Simulation summary

With HSE06@PBE, we obtain for the (11-20) surface of Al2PAs (R3m) (17.8 Å film) a computed smallest direct gap of 2.143 eV.

With PBEsol, we obtain for a rhombohedral GeSe(11-20) slab (R3m) (11.7 Å thick) a computed smallest direct gap of 0.675 eV. Measurements on bulk GeSe (Pnma) find a smallest direct gap of 1.15 eV (single crystal, room-temperature absorption).